Simulation summary

We ran r2SCAN0 on CaSnSe2 [R-3m] (in the SrSnSe2 lattice) and found that its calculated electronic band gap is 2.3 eV.
We ran B3LYP on TiOsIrAl [F-43m] and found that its calculated electronic band gap is 1.3 eV.
When MgZn4STe4 [I-4] is calculated with HISS, the calculated electronic band gap is 2.8 eV.
When Ba3SrCa4Sn4 [Pm] is calculated with DFT (PBEsol), the calculated electronic band gap is 0.2 eV.
When B4P2AsSb [Amm2] (external pressure of 10 GPa) is calculated with HSE06 hybrid DFT, the calculated electronic band gap is 1.2 eV.
When LuAlB2O6 [R-3] is calculated with r2SCAN meta-GGA, the calculated electronic band gap is 6.5 eV.
When MgAl2SnO6 [R3] is calculated with DD-r2SCANH+SOC, the calculated electronic band gap is 6.8 eV.
We ran HSE06 hybrid DFT on Hf2ZrGa3 [Cmmm] ((001) biaxial strain, ε∥ = +2.25%, ε⊥ = 0) and found that its calculated electronic band gap is 0.0 eV.
When TiTaInC [P-6m2] is calculated with r2SCAN meta-GGA, the calculated electronic band gap is 0.0 eV.
We ran HSE06 hybrid DFT on Zr6Ni2ON [C2/m] and found that its calculated electronic band gap is 0.0 eV.
When Zr3CoNi2Ga3 [P-62m] is calculated with HSE06 hybrid DFT, the calculated electronic band gap is 0.0 eV.
When beta-gold monoselenide (uniaxially strained by +1.5% along [001]) is calculated with r2SCAN+D3(BJ)-ATM+SOC (remark: doubtful: so small a gap may close between the k-points), the calculated electronic band gap is 0.0 eV. When unstrained AuSe (α, C2/m) is measured, the band gap is 0.6 eV (bulk).
We ran HSE06 hybrid DFT on BaSr2CaPd [P4/mmm] and found that its calculated electronic band gap is 0.0 eV.
We ran rSCAN on fcc palladium (+1.6% strain along [111], no Poisson relaxation) and found that its calculated electronic band gap is 0.0 eV. As measured, unstrained Pd (Fm-3m) has a band gap of 0 eV (a metal, no gap).
We ran BEEF-vdW on Ta2NbWGe2Si6 [I4mm] and found that its calculated electronic band gap is 0.0 eV.
We ran PBEsol+SOC on cubic spinel MgV2O4 (under biaxial strain of +2% in the (001) plane) (remark: not the ground state) and found that its calculated electronic band gap is 0.0 eV.
We ran HSE06 hybrid DFT on normal spinel magnesium aluminate and found that its calculated electronic band gap is 7.2 eV.
We ran evGW@r2SCAN on ordered MoSe1.5Te0.5 [P-6m2] and found that its calculated electronic band gap is 1.1 eV. Experimentally, MoSe1.5Te0.5 (alloy, P63/mmc) has an optical gap of 1.42 eV (1 layer, photoluminescence peak).
We ran HSE06 hybrid DFT on RuPt3Ni2 [P3m1] (in the RuCo3Ni2 lattice) and found that its calculated electronic band gap is 0.0 eV.
When Ba2SrLa3Ca6 [I4mm] (under biaxial strain of +3% in the (110) plane) is calculated with HISS, the calculated electronic band gap is 0.0 eV.
When YCuSeTe [R-3m] is calculated with HSE06 hybrid DFT, the calculated electronic band gap is 1.7 eV.
We ran r2SCAN meta-GGA on rubidium auride (RbAu) [P-6m2] and found that its calculated electronic band gap is 2.2 eV.
We ran HSE06 hybrid DFT on Sr2HgF6 [Immm] and found that its calculated electronic band gap is 5.0 eV.
We ran HSEsol on SnZrI6 [R-3] and found that its calculated electronic band gap is 1.5 eV.
When SrCaSb [I4/mmm] is calculated with r2SCANh, the calculated electronic band gap is 0.8 eV.
When YNi3Zn2 [P6/mmm] (in the YNi3Cu2 lattice) is calculated with HSE06 hybrid DFT, the calculated electronic band gap is 0.0 eV.
We ran DFT (PBEsol) on VTaNbC3 [P4mm] and found that its calculated electronic band gap is 0.0 eV.
When Mg2LiGaS4 [I-42m] is calculated with PBE0, the calculated electronic band gap is 5.1 eV.
When InMnVH6 [P312] is calculated with DFT (PBEsol), the calculated electronic band gap is 0.0 eV.
When Zn4STe3 [Cm] is calculated with sX-LDA, the calculated electronic band gap is 1.5 eV.
When Ru4Al3Ge [Im-3m] is calculated with HSE06 hybrid DFT, the calculated electronic band gap is 0.0 eV.
When TaVMoIr [F-43m] is calculated with HSE06 hybrid DFT, the calculated electronic band gap is 0.0 eV.